DFT results

crystal & symmetry & method & cell volume per atom [Å³ per atom] & observed \\
\hline
RbPSe$_{3}$ & Immm, no. 71 & optB88-vdW & 31.1 & RbPSe3 (P3121): volume 29.22 Å³/atom (100 K, diffraction) \\